Formula, Space group, Case, expt., Functional, Remark, Result
VGe2Sb, #156, at a pressure of 2 GPa, -, optB88-vdW, -, calculated band gap 0.00 eV
KNa2AuO2, #44, -, KNa2AuO2 (Pnnm): volume 18.71 Å³/atom (diffraction), MACE-MPA-0 (machine-learned potential), -, volume per atom 21.3 Å3/atom
LiCaAlF6, #163, "(0001) plane strained biaxially by +1.5%, remaining dimensions unchanged", -, PBEsol, -, energy relative to the unstrained structure 1.643 meV per atom; average in-plane stress (tensile positive) 2.280 GPa
ordered SnS0.25Se0.75, #9, -, -, LDA, doubtful: it includes the strain energy of another functional's geometry, energy relative to the ordered Pm structure -1.102 meV per atom
CaMnAsBi, I4/mmm, +4.5% biaxial strain in the (001) plane, -, HSE03, "doubtful: the step to a band edge, which was taken from another method's bands, may not hold here", calculated direct band gap 0.561 eV
Ti3VSi8, #38, -, -, BLYP, -, N(E) within ~0.4 eV of E_F 0.427 states/eV per atom
PtIrGeSi, #31, -, -, PBE, -, N(E) within ~0.2 eV of E_F 0.151 states/eV per atom
ZrSi2N4, #6, -, -, PBE0@PBE, -, calculated direct band gap 4.306 eV